Computed values

We ran r2SCAN on trirutile nickel tantalate and found that its theoretical band gap is 2.35 eV.
When rock-salt calcium telluride is calculated with PBE, the theoretical band gap is 1.56 eV. When it is measured, the optical gap is 4.1 eV.
When rock-salt sodium bromide (Fm-3m) (on the r2SCAN+rVV10 structure) is calculated with r2SCANh, the theoretical band gap is 5.70 eV. Experimentally, NaBr (Fm-3m) has a band gap of 7.1 eV.
We ran r2SCAN on Cs₂MgGe₃Se₈ (P2₁2₁2₁) and found that its theoretical band gap is 1.97 eV. When it is measured, the band gap is 2.04 eV (orthorhombic).
When monoclinic strontium aluminate (on the r2SCAN structure) is calculated with HSE06, the theoretical band gap is 5.95 eV. In the lab, it shows an optical gap of 6.5 eV (onset of fundamental absorption in VUV spectra).
When calcium titanium silicate (C2/c) is calculated with r2SCAN0, the theoretical band gap is 5.87 eV.
When macedonite (PTO) (on the r2SCAN structure) is calculated with r2SCANh, the theoretical band gap is 2.89 eV.
When chalcopyrite cadmium tin arsenide is calculated with RPBE, the theoretical band gap is 0.00 eV. In the lab, it shows a band gap of 0.26 eV (chalcopyrite, 0 K).